NiAs-type MnSb [P63/mmc] by SevenNet-0 (machine-learned potential) => volume 20.3 Å³ per atom [measured: volume 21.57 Å³/atom (diffraction)]
cobalt nickel boride (CoNiB2) [Amm2, No. 38], (010) face, t_film = 8.8 Å by LDA => N(E) within ~0.2 eV of E_F 0.538 states/eV per atom
YInSc4N6 [Cmmm] by LDA => ΔE_mix vs. I4/mmm YSc2N3 and I4/mmm InSc2N3 8.418 meV/atom
MoGeSi(100) surface [I4mm, No. 107], t_film = 6.6 Å by PBE => WF 4.62 eV
gallium aluminum arsenide (GaAl2As3) [I-4m2, No. 119], (100) face, t_film = 6.0 Å by PBE+D3(BJ) (remark: doubtful: it includes the strain energy of another functional's geometry) => γ_surf 0.99 J/m2
orthorhombic copper germanium selenide(100) surface, t_film = 8.1 Å by PBE+D3(BJ) (remark: doubtful) => WF 4.99 eV
CaMg4O5 [R-3m] by B3LYP => calculated widest DOS gap near the Fermi level E_F 6.435 eV, calculated occupied-unoccupied gap 6.435 eV
WHfS2Se2 [P3m1, No. 156], neutral selenium-site vacancy (next to 3 Hf), 24 atoms per supercell, pure elements as reference by LAK (remark: doubtful: it includes the strain energy of another functional's geometry) => defect formation enthalpy ΔH_f 1.79 eV